ordered Sn0.5Ge0.5S0.25Se0.75 (space group Pm, #6), uniaxial strain ε = +1.2% along [100] / rev-vdW-DF2 / atomic volume: 25.0 A^3/atom
ordered BaZr0.5Ti0.5O3 (space group P4/mmm, #123), 4 GPa / r²SCAN+SOC / atomic volume: 13.5 A^3/atom
K2CoAs2O7 (space group P-421m) / r²SCAN / largest on-site spin moment: 2.670 μ_B
AlP2N3 (space group C2/m), -1% biaxial strain in the (001) plane / rev-vdW-DF2 / maximum distance from N to its first-shell neighbors: 1.893 Å / strain component in the direction normal to (001): 1.016 %
ordered ZnSe0.8Te0.2 (space group I-4m2, #119), +2% (100) biaxial strain / HSE / calculated energy gap: 1.67 eV
ThAu2 (space group P6/mmm, #191) / r²SCAN+rVV10 / atomic volume: 22.3 A^3/atom [measured: volume = 22.06 Å³/atom (diffraction)]
KC8 (space group P6/mmm), on the lattice of RbC8 / DFT-LDA / DOS within ~0.2 eV of E_F: 0.251 states/eV per atom
NiCuIn (space group P3m1, #156) / SevenNet-0 (machine-learned potential) / atomic volume: 15.2 A^3/atom
AlGaNAs (space group R3m) / PET-OMat-S (machine-learned potential) / ΔH_f: -0.31 eV/atom
MgScGaSnN4 (space group Pm, #6), +3.6% (100) biaxial strain / GGA-PBEsol / frequency of the lowest Γ-point optical mode (negative values denote imaginary frequencies): 99.84 cm⁻¹
CsCl-type cesium bromide (space group Pm-3m, #221), 1 GPa / SCAN / calculated energy gap: 5.34 eV [measured: CsBr (CsCl type, Pm-3m) at ambient pressure: band gap = 7.3 eV (mostly low-temperature values)]
ordered Sc0.4In0.2Al0.4N (space group C2/m, #12), +1% (010) biaxial strain / GGA-PBEsol / hole effective mass (harmonic mean over directions): 0.598 m_0 / strain energy: 2.791 meV/atom / mean in-plane stress (negative in compression): 4.528 GPa
Mo3TiN4 (space group R-3m) / MACE-MPA-0 (machine-learned potential) (remark: without LO-TO splitting) / highest phonon wavenumber at q = 0 (without LO–TO splitting): 520 cm⁻¹
Ba2PbTiO6 (space group Fm-3m, #225) / GGA-PBE / electron effective mass: 0.37 m_0
NaCl-type cerium monosulfide / WC (remark: doubtful) / DOS within ~0.2 eV of E_F: 2.084 states/eV per atom
V2CSi (space group R-3m, #166) / revPBE / atomic volume: 11.8 A^3/atom
HfSn3O8 (space group P-4m2, #115) / GGA-PBE / ΔH_f: -1.86 eV/atom
MgGeSn2O6 (space group R3, #146) / GGA-PBE / ΔH_f: -1.65 eV/atom
Mg14AgSb (space group P-6m2, #187) / SevenNet-l3i5 (machine-learned potential) / ΔH_f: -0.05 eV/atom
beta-nickel monoaluminide / PET-OMAD-S (machine-learned potential) / longitudinal wave velocity of the polycrystalline aggregate: 6.262 km s⁻¹ / polycrystalline transverse sound velocity: 3.186 km s⁻¹ / Debye characteristic temperature from elastic data: 467.8 K
In3Al2GaP3As3 (space group Cm), -3% uniaxial strain along [001], other dimensions held / GLLB-SC / hole effective mass (harmonic mean over directions): 0.245 m_0
MnHgSeTe (space group P3m1, #156) / DFT-LDA (remark: not the ground state) / DOS within ~0.2 eV of E_F: 0.363 states/eV per atom / average Fermi velocity: 2.062 10⁵ m/s / electron spin polarization in an energy window around E_F: -49.62 % / largest on-site spin moment: 4.019 μ_B
Cu4O2SeS (space group P2) / PBE+D3(BJ)+U / DOS within ~0.2 eV of E_F: 0.401 states/eV per atom
ordered ZnTe0.75Se0.25 (space group Pm-3m, #221) / DFT-LDA / ΔH_f: -0.16 eV/atom